Computed values

Task: estimate the PBEsol+D3(BJ) result for Hg7S2Se2Te3 in No. 160 (remark: doubtful: it includes the strain energy of another functional's geometry).
Answer: ΔHf -0.13 eV atom⁻¹

Task: estimate the N12 result for chalcopyrite cadmium tin arsenide (+1.6% (110) biaxial strain).
Answer: strain energy 4.094 meV/atom and ⟨σ∥⟩ (tension positive) 1.548 GPa

Task: estimate the PET-OMAD-S (machine-learned potential) result for the Pd-Zn-Cd-Sn compound Pd4Zn2CdSn in No. 123 (remark: doubtful: it relaxed to a cell whose proportions differ from the given one's by over 8%).
Answer: ΔHf -0.49 eV atom⁻¹

Task: estimate the vdW-DF3-opt2 result for TiMo2Si2C5 in No. 156.
Answer: ΔHf 0.08 eV atom⁻¹

Q: What does rVV10 give for PdSiS3 in No. 12 (remark: without LO-TO splitting)?
A: The ω_max(Γ) is 534 cm-1.

Q: What does hybrid DFT (HSE06) give for chalcopyrite AGSe (at a pressure of 1.5 GPa)?
A: The atomic volume is 24.5 Å³ per atom.
Measurements on AgGaSe2 (I-42d) at ambient pressure find a volume of 24.26 Å³/atom (diffraction).

Task: estimate the HSEsol result for SrNiAuZn2 in Cmcm.
Answer: calculated Eg 0.00 eV

Task: estimate the DFT (PBEsol) result for Ta3Te4 in P63/m.
Answer: elastic stiffness coefficient c33 151.2 GPa, elastic stiffness coefficient c44 65.10 GPa, Poisson's ratio from the Hill-averaged bulk and shear moduli 0.232, longitudinal wave speed cL in a polycrystal 3.691 km s⁻¹, transverse elastic wave velocity in the polycrystal 2.182 km s⁻¹ and elastic-constant Debye temperature TD 245.8 K

Q: What does DFT (LDA) give for the Ta-Ni-Rh-Zn compound TaNiRhZn in No. 119?
A: The calculated Eg is 0.00 eV.

Q: What does DFT (r2SCAN) give for Mg2SnZn2Te5 (magnesium tin zinc telluride) in No. 44?
A: The calculated direct band gap is 1.623 eV.

Task: estimate the B1WC result for Li4TeS3 in No. 1.
Answer: calculated Eg 2.32 eV

Q: What does DFT (r2SCAN) give for Ge3Si2C in Imm2?
A: The unit-cell parameter a is 3.688 Å, the unit cell dimension b is 11.01 Å, the length of lattice vector c is 5.206 Å, the density ρ is 4.495 g/cm^3, the average nearest-neighbor distance ⟨dNN⟩ is 2.089 Å and the mean Ge–neighbor distance (2 nearest neighbors) is 2.287 Å.

Task: estimate the DFT (LDA) result for anti-CdI2-type dititanium oxide.
Answer: atomic volume 11.6 Å³ per atom

Task: estimate the DFT (PBEsol) result for Rb3Cl2Br in No. 164.
Answer: lowest optical phonon frequency at Γ (imaginary shown as negative) 50.69 cm-1, ε∞ (isotropic average) 2.465, long-wavelength refractive index n∞ averaged over polarisation directions 1.570 and birefringence (ne − no) -0.001

Q: What does rev-vdW-DF2 give for ReSTe in F-43m?
A: The ΔHf is -0.47 eV atom⁻¹.

Task: estimate the DFT (PBEsol) result for Sc2TiO (scandium titanium oxide) in No. 194.
Answer: density ρ 4.123 g/cm^3, average nearest-neighbor distance ⟨dNN⟩ 2.416 Å, unit-cell parameter a 3.092 Å, length of lattice vector c 14.96 Å and average of the 12 shortest interatomic distances from the Ti site 3.051 Å